{"formula": "cobalt aluminum germanide (CoAlGe)", "sg": "No. 129", "xc": "PBEsol+DMFT", "largest lasting moment of a d shell in the paramagnet [μB]": 0.268, "largest instantaneous moment of a d shell [μB]": 1.354, "mass enhancement of the quasiparticles": 1.465}
{"formula": "Ga3Al2As4Sb", "sg": "R3m", "xc": "GFN1-xTB (tight binding)", "remark": "without LO-TO splitting", "highest zone-center phonon frequency [cm-1]": 342}
{"formula": "Zn₅CdS₄Te₂", "sg": "No. 8", "xc": "GLLB-SC", "computed smallest direct gap [eV]": 1.620}
{"formula": "Zr4GeC2As", "sg": "P-6m2", "xc": "SG4", "volume [Å³/atom]": 16}
{"formula": "BaRuIrGe2", "sg": "I-4m2", "xc": "r2SCAN-L", "volume [Å³/atom]": 21}
{"formula": "Ta-Ru-Al compound TaRuAl", "sg": "No. 63", "xc": "DFT-PBEsol", "phonon-limited resistivity at 300 K [μΩ cm]": 41}
{"formula": "calcium tin selenide (Ca₃SnSe₄)", "sg": "No. 221", "xc": "BEEF-vdW", "remark": "doubtful: the cell and its end members may not have kept one structure", "energy of mixing from SnSe and CaSe in the Fm-3m structure [meV/atom]": 10.83}
{"formula": "potassium lanthanum strontium fluoride (KLaSrF₆)", "sg": "No. 143", "xc": "hybrid DFT (HSE06)", "remark": "without LO-TO splitting", "highest zone-center phonon frequency [cm-1]": 396}
{"formula": "CoIrGeSi", "sg": "No. 31", "xc": "optB86b-vdW", "formation energy [eV/atom]": -0.4}
{"formula": "Mg-Zn-Ni compound Mg₂ZnNi", "sg": "No. 123", "xc": "DFT-PBEsol", "volume [Å³/atom]": 15}
{"formula": "aluminum gallium oxide (AlGa₃O₄)", "sg": "No. 5", "xc": "r2SCANh", "computed band gap [eV]": 3.5}
{"formula": "ZrMoW2N2", "sg": "Amm2", "xc": "optPBE-vdW", "volume [Å³/atom]": 14}
{"formula": "Cd-Rh-Sn compound CdRh₂Sn", "sg": "No. 225", "xc": "HISS", "density of states within about 0.2 eV of the Fermi level [states/eV per atom]": 0.450, "mean Fermi velocity [10⁵ m/s]": 5.023}
{"formula": "MgHe₂TiF₆", "sg": "No. 225", "xc": "SevenNet-l3i5 (machine-learned potential)", "bulk modulus [GPa]": 96}
{"formula": "B1 aluminum nitride", "case": "ε = +1.6% along [111], all other strain components zero", "xc": "DFT (LDA)", "computed band gap [eV]": 4.3, "experiment": "unstrained AlN (wurtzite, P63mc): band gap 6.2 eV (298 K)"}
{"formula": "frohbergite (iron ditelluride)", "xc": "MS2", "computed band gap [eV]": 0.7, "experiment": "band gap 0.35 eV (electrical transport)"}